Simulation summary

1. SrHSBr [P63mc], (11-20) surface, 11.7 Å film: r²SCAN CBM depth below vacuum 1.70 eV
2. FePd<sub>2</sub>Ni<sub>5</sub> [I4/mmm, #139], (100) surface, film thickness 9.1 Å: GGA-PBEsol mean nearest-neighbour (NN) spacing 2.425 angstrom, slab thickness d between the centres of the outermost atoms 7.616 angstrom, shortest interatomic distance d<sub>min</sub> 2.351 angstrom
3. PdCd<sub>3</sub> [P6<sub>3</sub>/mmc, #194]: r²SCAN average DOS within approximately ±0.4 eV of the Fermi level 0.356 states/eV per atom
4. Pt<sub>5</sub>Cu<sub>3</sub> [P1, #1], Pt<sub>Cu</sub><sup>×</sup> center (site 1 of 3), supercell size: 24 atoms, chemical potential limit: Cu-rich: PET-MAD-S 1.6 (machine-learned potential) E<sub>f</sub> 0.43 eV
5. PdAuBi4 [P21/c], (010) surface, 10.2 Å film: vdW-DF2 WF 4.37 eV
6. TaNb<sub>3</sub>Ir<sub>2</sub>Al<sub>6</sub> [P3m1, #156]: BEEF-vdW calculated energy gap 0.00 eV
7. YScPd [P31m, #157], In<sub>Sc</sub> center, 1 in every 9 substituted: r2SCAN+SOC (remark: doubtful: it includes the strain energy of another functional's geometry) substitutional energy -0.95 eV
8. NaAgF2 [P63/mmc]: r²SCAN threshold energy for strong absorption (10 per micrometer) 4.612 eV, reflectance R at λ = 589 nm 6.184 %, n at 589 nm 1.662, optical constant k at λ = 589 nm 0.001, n at 193 nm 1.677, optical constant k at λ = 193 nm 0.564
9. InBi (indium monobismuthide) [P6<sub>3</sub>mc, #186]: GGA-PBEsol V/N 37.6 Å3/atom; vs observed: InBi (P4/nmm): volume 29.88 Å³/atom (diffraction)
10. ordered Mg<sub>0.75</sub>Zn<sub>0.25</sub>O [R3m, #160], N<sub>O</sub> center (site 1 of 8), 4.17% N-doped: r²SCAN cell spin magnetic moment 1 Bohr magnetons, largest local magnetic moment (spin contribution) 0.392 Bohr magnetons
11. Pd<sub>9</sub>CuSn<sub>2</sub> [P4/mmm, #123], Ag<sub>Pd</sub> center (site 1 of 4), 1 in every 18 substituted: r²SCAN average DOS within approximately ±0.4 eV of the Fermi level 0.683 states/eV per atom
12. LaY<sub>3</sub>As<sub>4</sub> [Cmmm, #65], La<sub>i</sub><sup>×</sup> center, 32-atom supercell, referenced to the pure elements: HSE (remark: doubtful: it includes the strain energy of another functional's geometry) E<sub>f</sub> 3.50 eV
13. LaBiO<sub>2</sub>Se [P2<sub>1</sub>/m, #11], (010) surface, film thickness 8.1 Å: GGA-PBEsol CBM depth below vacuum 2.11 eV
14. ordered CdS<sub>0.8</sub>Se<sub>0.2</sub> [I-4, #82], (100) surface, film thickness 13.9 Å: LDA (remark: doubtful: it includes the strain energy of another functional's geometry) surface energy per unit area 0.86 J/m^2
15. Cu8Ge [I4/mmm], (110) surface, 10.7 Å film: mBEEF WF 4.53 eV
16. Cr<sub>2</sub>ZnN [Cmcm, #63]: PBEsol+DMFT calculated energy gap 0.00 eV
17. RbKAgP [P2<sub>1</sub>/m, #11]: HSE V/N 30.3 Å3/atom
18. MgTiNb<sub>2</sub>O<sub>8</sub> [C2, #5]: r²SCAN calculated width of the largest electronic gap close to E<sub>F</sub> 3.032 eV, calculated HOMO-LUMO gap 3.032 eV
19. Ti<sub>3</sub>TaRu<sub>4</sub> [P4/mmm, #123], (110) surface, film thickness 10.9 Å: GGA-PBEsol calculated energy gap 0.00 eV
20. V<sub>2</sub>NbTa<sub>2</sub>C<sub>5</sub> [R-3m, #166], neutral antisite vanadium on the Ta sublattice, supercell of 40 atoms: GGA-PBEsol (remark: doubtful: the cells may differ in a second way, such as a distortion that only some of them made, so their differences needn't come from the stated change) average DOS within approximately ±0.4 eV of the Fermi level 0.416 states/eV per atom
21. UReB3 [P63/mmc]: r2SCAN+SOC average DOS within approximately ±0.4 eV of the Fermi level 0.669 states/eV per atom
22. SrCoNiP<sub>2</sub> [I-4m2, #119], (100) surface, film thickness 7.6 Å: GGA-PBEsol surface energy per unit area 1.09 J/m^2
23. BaMg<sub>5</sub>Pt<sub>2</sub> [Immm, #71], (100) surface, film thickness 10.8 Å: HISS (remark: doubtful) average DOS within approximately ±0.2 eV of the Fermi level 0.354 states/eV per atom
24. B19 TiPd, Co<sub>Pd</sub> center, 25% Co-doped: r²SCAN average DOS within approximately ±0.4 eV of the Fermi level 1.051 states/eV per atom